DFT results

As measured, AgIn5S8 (alloy, Fd-3m) has a band gap of 1.9 eV (20 K, optical absorption edge). We ran r²SCAN on AgIn5S8 in Pmma, No. 51 (without spin polarization) and found that its calculated bandgap energy is 1.0 eV.